DFT results

PBEsol gives V7Fe6 (space group R-3m) a formation energy of -0.2 eV per atom.

PBEsol gives A15 Ta₃Ge (space group No. 223) a formation energy of -0.2 eV per atom.

MACE-MPA-0 (machine-learned potential) predicts that Pb₄As₂O (space group No. 139) has a volume of 26 Å³ per atom.

PBEsol gives a 2D form of MoSe₂ a hole mass (harmonic mean over directions) of 0.620 m_e.

MACE-MPA-0 (machine-learned potential) gives a sheet of HfZrS2Se2 (+1% biaxial strain in its plane) an energy relative to the unstrained cell of 1.925 meV/atom and a mean in-plane stress, positive in tension of 0.749 N/m.

PET-OMat-S+D3(BJ) (machine-learned potential) gives Cd2PI (space group R3m) (-0.5% biaxial strain in the (0001) plane) a lowest optical phonon at the zone centre (negative if imaginary) of 35.99 cm⁻¹.

PBE predicts that Sn₂CSi (space group No. 160) (-0.5% (0001) biaxial strain) has a density of states within about 0.2 eV of the Fermi level of 0.214 states/eV per atom, a mean Fermi velocity of 3.805 10⁵ m/s, an energy relative to the unstrained cell of 0.641 meV/atom and a mean in-plane stress, positive in tension of -0.732 GPa.

PBEsol predicts that ordered Ge₀.₅Si₀.₅O₂ (space group No. 65) (uniaxially strained by +3% along [100], zero transverse strain) has a hole mass (harmonic mean over directions) of 1.310 m_e, an energy relative to the unstrained cell of 12.26 meV/atom and a uniaxial stress, positive in tension of 14.78 GPa.

WC gives β-NiAl ([001] axis strained uniaxially by -2.4%) a calculated band gap of 0.0 eV. Measurements on unstrained NiAl (CsCl structure, Pm-3m) find a band gap of 0 eV (metallic, no gap).

vdW-DF predicts that HgGaTe₂ (space group No. 187) (remark: doubtful: it includes the strain energy of another functional's geometry) has a formation energy of -0.1 eV per atom.

PBE gives Fe3Co2Ni (space group Cmmm) (+3% biaxial strain in the (001) plane) a net magnetic moment of 2.1 μB per atom.

SevenNet-0 (machine-learned potential) predicts that BeAl (space group No. 187) (external pressure of 4 GPa) has a volume of 12 Å³ per atom.

PBE+D3(BJ) gives NbWS4 (space group P-3m1) (-2.25% biaxial strain in the (0001) plane) a calculated band gap of 0.0 eV.

LDA predicts that ScIn₃C₃ (space group No. 187) has a density of states within about 0.2 eV of the Fermi level of 0.637 states/eV per atom.

LDA gives BeBrCl (space group No. 55) ([001] axis strained uniaxially by -2%) a calculated band gap of 5.4 eV.

r2SCAN gives HfCo₃P₂ (space group No. 191) (remark: doubtful) a net magnetic moment of 0.2 μB per atom.

PBE predicts that Sn₂PbSeTe₂ (space group No. 156) has a formation energy of -0.4 eV per atom.

GFN1-xTB (tight binding) predicts that ZrTi3N4 (space group C2/m) (-1.5% uniaxial strain along [001]) has an energy relative to the unstrained cell of 1.953 meV/atom and a uniaxial stress, positive in tension of -4.662 GPa.

PBE gives Ta₂NbCo₈Al (space group No. 156) a net magnetic moment of 0.2 μB per atom.

PET-OMat-S (machine-learned potential) predicts that La₃InSi (space group No. 221) has a lowest optical phonon at the zone centre (negative if imaginary) of 19.08 cm⁻¹.

PBE gives a 2D form of ZrSnS₄ a lowest optical phonon at the zone centre (negative if imaginary) of 28.94 cm⁻¹.

r2SCAN gives ordered TaSi₀.₅Ge₀.₅ (space group No. 47) a density of states at the Fermi level of 0.416 states/eV per atom and a mean Fermi velocity of 7.886 10⁵ m/s.

rVV10 predicts that HfTi₄V₂N₇ (space group No. 160) (remark: doubtful: it includes the strain energy of another functional's geometry) has a formation energy of -1.5 eV per atom.

PBE gives HgGa₂Te₄ (space group No. 82) (remark: without LO-TO splitting) a highest zone-center phonon frequency of 202 cm⁻¹.

PBEsol gives bcc Fe (space group Im-3m) (-3.6% uniaxial strain along [001]) a volume of 11 Å³ per atom. As measured, unstrained Fe (Im-3m) has a volume of 11.64 Å³/atom (10 K, diffraction).

r2SCAN predicts that purple plague (AuAl2) (space group Fm-3m) (remark: without LO-TO splitting) has a highest zone-center phonon frequency of 264 cm⁻¹.

PBE gives IrPt (space group C2/m) (at 2 GPa) a volume of 15 Å³ per atom.

PBE gives SrTiO₃ (space group No. 38) (fixed BaTiO₃ cell) a mean distance to the nearest neighbour of 2.032 Å and a mean distance from the Sr site to its 12 nearest neighbours of 2.895 Å.

MACE-MPA-0 (machine-learned potential) gives Ca₂Bi₂O₅ (space group No. 14) a formation energy of -2.1 eV per atom.

PBEsol gives Rb2KVF6 (space group Fm-3m) (-3.6% uniaxial strain along [111]) a density of states within about 0.2 eV of the Fermi level of 0.751 states/eV per atom, a spin polarisation near the Fermi level of 100 %, a largest spin moment on one atom of 1.840 μB, an energy relative to the unstrained cell of 2.081 meV/atom and a uniaxial stress, positive in tension of -1.075 GPa.

PBEsol predicts that ordered MgSe₀.₂₅Te₀.₇₅ (space group No. 121) has a hole mass (harmonic mean over directions) of 0.435 m_e.

PBE predicts that ZnSe (space group No. 186) (fixed ZnS cell) has a static dielectric constant of 9. In experiments on unstrained ZnSe (F-43m), the static permittivity is 8.7.